manganese silicon nitride (Pna21) (+1% biaxial strain in the (010) plane, other dimensions held) was studied in DFT-r2SCAN, where its calculated band-gap energy equals 2.55 eV. Measurements on unstrained MnSiN2 (Pna21) find a band gap of 3.5 eV (powder, diffuse reflectance).
ZnMg2O3 (P-3m1) (+1% uniaxial strain along [0001]) was studied in rigid-ion Morse (force field) (remark: without LO-TO splitting), where its maximum zone-center phonon frequency (no LO-TO splitting) equals 707 cm-1.
AlY2ScO6 (P-6m2) was studied in DFT-PBE, where its volume equals 12.9 Å³/atom.
LaYPt4Ga4 (P4mm) (at 4 GPa) was studied in DFT-r2SCAN, where its volume equals 18.3 Å³/atom.
V2CO (R-3m) (-4.5% biaxial strain in the (0001) plane) was studied in LAK, where its density of states N(E) averaged over approximately EF ± 0.2 eV equals 0.563 states/eV per atom and its average band velocity magnitude at EF equals 3.799 10⁵ m/s.
GeSnO4 (P-6m2) was studied in LAK (remark: doubtful: it includes the strain energy of another functional's geometry), where its formation enthalpy equals -1.60 eV per atom.
Within DFT-PBE, WSi2C3 (Imm2) is found to have a density of states N(E) averaged over approximately EF ± 0.2 eV of 0.473 states/eV per atom.
Within PBE0@PBE, Zr2PbBaO6 (Amm2) is found to have a calculated band-gap energy of 5.78 eV.